First-principles data

Calculations on C11b Ti2Pd (biaxially strained by +0.75% in the (110) plane) with PBEsol yield a volume of 16 Å³ per atom. In the lab, unstrained Ti2Pd (I4/mmm) shows a volume of 16.00 Å³/atom (diffraction).